Computed values

## Hg2ZnTe3 (Imm2), (010) surface, 6.9 Å film
HSEsol results
ionization potential: 5.60 eV

## monoclinic hafnium dioxide(010) slab, 10.3 Å thick film
DFT (PBE) results
ionization potential: 3.63 eV

## zincblende SiGe(110) slab (F4̄3m, No. 216), film thickness: 5.9 Å, termination: H
rSCAN results
ionization potential: 4.90 eV

## Ga₄PAsSb₂(010) slab (Cm, No. 8), 10.3 Å thick film
DFT (PBEsol) results
ionization potential: 4.79 eV

## corundum-type indium sulphide(101̄1) slab, 5.5 Å thick film
HSE06@PBE results
ionization potential: 6.86 eV

## SnPbSSe(112̄0) slab (R3m, No. 160), 8.5 Å thick film
HSE03 results
ionization potential: 4.79 eV

## tin(IV) oxide(0001) slab (P3₂21, No. 154), 8.5 Å thick film
DFT (PBE) results
ionization potential: 7.50 eV
experiment: SnO2 (P42/mnm): ionisation energy = 7.9 eV

## rutile titanium(IV) oxide(110) slab (P4₂/mnm, No. 136), 6.5 Å thick film
DFT (r2SCAN) results
ionization potential: 7.82 eV
experiment: ionisation energy = 7.67 eV (single crystal, (110) face, UPS work function plus XPS valence-band edge)

## InScO3 (R3c), (11-20) surface, 5.4 Å film
DFT (r2SCAN) results
ionization potential: 6.17 eV

## low quartz (silicon(IV) oxide), (0001) slab, 5.5 Å thick film
HSE06@PBE results
ionization potential: 9.71 eV
experiment: SiO2 (amorphous): ionisation energy = 9.4 eV

## In₄NAs₃(112̄0) slab (R3m, No. 160), 6.1 Å thick film
DFT (PBEsol) results
ionization potential: 4.75 eV

## ZnMgO₂(100) slab (Pmn2₁, No. 31), 9.8 Å thick film
SCAN results
ionization potential: 5.98 eV

## BiSbSeTe₂ (R3m, No. 160), 2D form, 3 ML
PBE+D3 results
remark: doubtful
ionization potential: 4.93 eV

## wurtzite AlP (P63mc), (11-20) surface, 11.7 Å film
DFT (LDA) results
ionization potential: 5.70 eV

## HgCdS₂(112̄0) slab (P3m1, No. 156), 8.3 Å thick film
HSE06@PBE results
ionization potential: 6.54 eV

## CuPt-ordered Ga₂PAs(112̄0) slab, 4.0 Å thick film
WC results
ionization potential: 5.43 eV